Computed values

Ca6Se3O2 (C2/m), +1% biaxial strain in the (001) plane, other dimensions held
functional: GW (G₀W₀@HSE06)
computed lowest direct bandgap: 1.841 eV

MgZnPb2As4 (I-4, tetragonal)
functional: MACE-MPA-0 (machine-learned potential)
G_H: 13.13 GPa
Hill Young's modulus E_H: 36.24 GPa
single-crystal elastic constant C11: 59.70 GPa
single-crystal elastic constant C12: 42.48 GPa
single-crystal elastic constant C13: 45.11 GPa
single-crystal elastic constant C33: 68.71 GPa

Rh2Bi2SeS (P2_1, monoclinic)
functional: HISS
remark: doubtful
direction-averaged hole mass m_h (harmonic mean): 0.282 m₀

SrPdO3 (C2/m, monoclinic)
functional: HSE06
computed E_g: 3.11 eV

Ca2Zn3SSe4 (R3m)
functional: OFR2
volume: 25.7 Å³/atom

Na5InO4 (P2/m)
functional: PBEsol
computed E_g: 1.35 eV

Cu3Au-type Pt3Cd, fixed Pt3In cell
functional: HSE06
remark: doubtful
DOS within ~0.2 eV of E_F: 0.777 states/eV per atom
mean magnitude of the group velocity on the Fermi surface: 4.979 10⁵ m/s

ZrNi2Si2 (I4/mmm, tetragonal), +0.75% [001] uniaxial strain
functional: PBEsol
volume: 13.4 Å³/atom
experimental value: unstrained ZrNi2Si2 (I4/mmm): volume = 13.61 Å³/atom (diffraction)

Al2GeSe (I-42d, tetragonal)
functional: r2SCAN
ρ: 3.600 g/cc
average nearest-neighbour interatomic distance: 2.459 Å
lattice constant a: 5.723 Å
c lattice constant: 11.58 Å
⟨d⟩ from the Se site to its 4 NNs: 2.550 Å

SrBi2O4 (C2/m, monoclinic), fixed CaBi2O4 cell
functional: HSE06
computed E_g: 2.74 eV

MgIn2HfO6 (R3, rhombohedral)
functional: HSE06
computed E_g: 4.18 eV

B5N3Sb2 (Imm2, orthorhombic)
functional: r2SCAN
ρ: 5.068 g/cc
average nearest-neighbour interatomic distance: 1.720 Å
lattice constant a: 2.766 Å
b: 21.36 Å
c lattice constant: 3.766 Å
⟨d⟩ from the Sb site to its 4 NNs: 2.484 Å

WAl (P4/nmm, tetragonal)
functional: PBEsol
ab-plane electron-phonon resistivity at 300 K: 12.02 micro-ohm cm
c-axis electron-phonon resistivity at 300 K: 29.96 micro-ohm cm
e-ph coupling constant: 0.291
average distance an electron travels between collisions at 300 K: 9.869 nm

AlGa2B6 (R-3m, rhombohedral)
functional: PET-MAD-S 1.6 (machine-learned potential)
G_H: 99.17 GPa
Hill Young's modulus E_H: 247.0 GPa
max. Γ phonon freq. (computed cell): 895.9 1/cm
E_mix (ref. AlB2 and GaB2, both P6/mmm): 31.30 meV atom⁻¹
Hill-averaged Poisson ratio: 0.245

fcc Cu, +1% [001] uniaxial strain
functional: r2SCAN
bulk resistivity at room temperature: 1.7 micro-ohm cm
experimental value: unstrained Cu (fcc, Fm-3m): resistivity = 1.72 μΩ cm (293 K)

Ba2CrSbSO5 (I4mm, tetragonal)
functional: SevenNet-0 (machine-learned potential)
remark: without LO-TO splitting
ω_max(Γ): 618 1/cm